Calculated properties

Calculations on Cu2HgSnS4 (I-42m) (at 6 GPa) with GW (G₀W₀@HSE06) yield a calculated direct gap E_g,dir of 0.554 eV and a median energy of optical transitions of 4.547 eV. Measurements on Cu2HgSnS4 (I-42m) at ambient pressure find an optical gap of 0.9 eV (at an unstated temperature).

With evGW0@r2SCAN, we obtain for ε-InSe (+2.4% uniaxial strain along [11-20]) a calculated direct gap E_g,dir of 1.248 eV. Measurements on unstrained InSe (P-6m2) find a band gap of 1.31 eV (4 K, near-band-edge photoluminescence peak).

Calculations on Ca3HfTiO7 (I4mm) with evGW0@r2SCAN yield a calculated direct gap E_g,dir of 4.483 eV.

Calculations on Ag4Zn2TiGeSe8 (C2) with DFT (PBEsol) yield a calculated direct gap E_g,dir of 0.699 eV.

With HSE06 hybrid DFT, we obtain for SrPbSnO4 (Cmcm) (on the lattice of SrCaSnO4) a calculated direct gap E_g,dir of 4.151 eV.

Calculations on AuNCO (Pm) (on the lattice of AgNCO) with r2SCAN50 yield a calculated direct gap E_g,dir of 3.916 eV and a median energy of optical transitions of 7.547 eV.

Calculations on tetragonal TlInTe2 with DFT-LDA (remark: doubtful: the gap is so narrow that the bands may be crossed or inverted) yield a calculated direct gap E_g,dir of 0.336 eV.

Calculations on BaPtO3 (Cmcm) (on the lattice of SrPtO3) with HSE06 hybrid DFT yield a calculated direct gap E_g,dir of 2.556 eV.

Calculations on InAl6P6Sb (R3m) with r2SCAN meta-GGA yield a calculated direct gap E_g,dir of 1.009 eV.

Calculations on MgCdGe2O4 (Pmm2) with rSCAN yield a calculated direct gap E_g,dir of 0.729 eV.

Calculations on hawleyite (CdS) (+3% uniaxial strain along [110], other dimensions held) with HSE06 hybrid DFT yield a calculated direct gap E_g,dir of 1.973 eV, a directionally averaged hole effective mass (harmonic mean) of 0.390 mₑ, a strain energy per atom of 6.300 meV/atom and a uniaxial stress (+ tensile, − compressive) of 2.612 GPa. When unstrained CdS (phase not stated) is measured, the hole mass is 0.8 m_e (weighted average). When unstrained CdS (sphalerite, F-43m) is measured, the band gap is 2.42 eV (298 K).

Calculations on KSrBi (P4/nmm) with DFT-LDA yield a calculated direct gap E_g,dir of 0.723 eV.

Calculations on InAlSb2 (R3m) (+1% biaxial strain in the (0001) plane) with HSE06 hybrid DFT yield a calculated direct gap E_g,dir of 0.906 eV.

With HSE06@PBE, we obtain for a 2D form of InSbSnTe4 a calculated direct gap E_g,dir of 1.026 eV.

Calculations on Ba2MgF6 (I4/mmm) (+2.25% shear strain between [001] and [100]) with DFT (PBEsol) yield a calculated direct gap E_g,dir of 6.982 eV.

With r2SCAN0, we obtain for K2LiScBr6 (I4/m) (+0.75% biaxial strain in the (001) plane) a calculated direct gap E_g,dir of 5.581 eV.